{"formula": "Sn2InFe3", "sg": "P6/mmm", "case": "at 12 GPa", "xc": "PBEsol+DMFT", "largest screened d-shell local moment in the paramagnetic phase [Bohr magnetons]": 1.318, "largest instantaneous d-shell magnetic moment [Bohr magnetons]": 2.039, "quasiparticle mass enhancement": 3.338}
{"formula": "Pt2Al3", "sg": "P63/mmc", "case": "at 6 GPa", "xc": "r2SCAN", "D(E) averaged from about 0.2 eV below to about 0.2 eV above E_F [states/eV per atom]": 0.376}
{"formula": "AlPtMnNb", "sg": "F-43m", "xc": "LDA", "D(E) averaged from about 0.2 eV below to about 0.2 eV above E_F [states/eV per atom]": 1.050, "mean carrier speed at the Fermi energy [10⁵ m/s]": 2.354, "largest single-site spin moment (m_max) [Bohr magnetons]": 0.003, "spin polarization near the Fermi level [%]": 24.42}
{"formula": "Ag2BeGeTe3S", "sg": "P1", "xc": "rMGGAC", "electron effective mass [m₀]": 0.37}
{"formula": "YAgAl", "sg": "P63/mmc", "case": "on the lattice of YZnAl", "xc": "BEEF-vdW", "D(E) averaged from about 0.2 eV below to about 0.2 eV above E_F [states/eV per atom]": 0.703}
{"formula": "Ba4Al6O12Te", "sg": "I-43m", "xc": "MACE-MPA-0 (machine-learned potential)", "formation energy per atom [eV per atom]": -3.10}
{"formula": "palmierite-type V2Ba3O8", "xc": "DD-RSH-CAM", "computed lowest direct band-gap energy E_dir [eV]": 7.253, "median photon energy of the optical transitions [eV]": 11.35, "experiment": "band gap = 3.8 eV (powder, diffuse reflectance)"}
{"formula": "Pd5Si", "sg": "P-62m", "xc": "PET-OMat-S (machine-learned potential)", "lowest Γ-point phonon frequency excluding acoustic modes (imaginary reported as negative) [1/cm]": 70.57}
{"formula": "SnCdRb2Te4", "sg": "I-42m", "xc": "HSE06", "electron effective mass [m₀]": 0.36}
{"formula": "YAg2Ga2", "sg": "I4/mmm", "case": "on the lattice of YAg2Si2", "xc": "r2SCAN", "K_0 [GPa]": 121}
{"formula": "Ag5Ti2", "sg": "I4/mmm", "case": "+1.5% uniaxial strain along [100], other dimensions held", "xc": "PBEsol", "D(E) averaged from about 0.2 eV below to about 0.2 eV above E_F [states/eV per atom]": 0.440, "E_strained − E_unstrained [meV per atom]": 1.938, "uniaxial normal stress (compression negative) [GPa]": 2.600}
{"formula": "Mn8CrVTi6", "sg": "I4/mmm", "xc": "r2SCAN", "D(E) averaged from about 0.4 eV below to about 0.4 eV above E_F [states/eV per atom]": 0.910}
{"formula": "VSeTe", "sg": "P-3m1", "case": "on the lattice of MoSeTe", "xc": "PBEsol+DMFT", "largest screened d-shell local moment in the paramagnetic phase [Bohr magnetons]": 0.763, "largest instantaneous d-shell magnetic moment [Bohr magnetons]": 2.007, "quasiparticle mass enhancement": 1.654}
{"formula": "Al4NiCoPt2", "sg": "P4mm", "xc": "HSE06", "formation energy per atom [eV per atom]": -0.83}
{"formula": "ReVSe4", "sg": "Cm", "case": "at 2 GPa", "xc": "HSE06+D3(BJ)", "mean atomic volume [Å³/atom]": 18.1}
{"formula": "Ca4SbBr5", "sg": "C2/m", "xc": "PBEsol", "directionally averaged hole effective mass (harmonic mean) [m₀]": 0.492}
{"formula": "Ge", "sg": "P43212", "case": "+3% biaxial strain in the (100) plane", "xc": "GFN1-xTB (tight binding)", "E_strained − E_unstrained [meV per atom]": 14.05, "⟨σ_∥⟩ (tension positive) [GPa]": 3.160}
{"formula": "AmOBr", "case": "freestanding sheet", "xc": "LDA+U+SOC", "largest single-site spin moment (m_max) [Bohr magnetons]": 5.696, "maximum absolute m_orb over all atomic sites [Bohr magnetons]": 1.701}
{"formula": "cubic LaCoO3", "sg": "Pm-3m", "xc": "BLYP", "remark": "doubtful", "largest single-site spin moment (m_max) [Bohr magnetons]": 1.413}
{"formula": "CuPd2Hf", "sg": "P4/mmm", "xc": "HSE06", "remark": "doubtful: it includes the strain energy of another functional's geometry", "formation energy per atom [eV per atom]": -0.72}
{"formula": "WCoPt2", "sg": "I4/mmm", "case": "spins alternating (001) planes", "xc": "r2SCAN", "D(E) averaged from about 0.4 eV below to about 0.4 eV above E_F [states/eV per atom]": 0.846, "largest single-site spin moment (m_max) [Bohr magnetons]": 1.458}
{"formula": "FeBe5", "sg": "F-43m", "case": "spins alternating (111) planes", "xc": "r2SCAN", "mean atomic volume [Å³/atom]": 8.5}
{"formula": "SiC", "sg": "P3m1", "case": "+2% uniaxial strain along [1-100], other dimensions held", "xc": "HSE06", "computed E_g [eV]": 2.56, "experiment": "unstrained SiC (6H, P63mc): band gap = 3.0 eV (300 K, indirect)"}
{"formula": "CdMgSrSi2", "sg": "P42/mmc", "xc": "HSE06", "D(E) averaged from about 0.2 eV below to about 0.2 eV above E_F [states/eV per atom]": 0.204}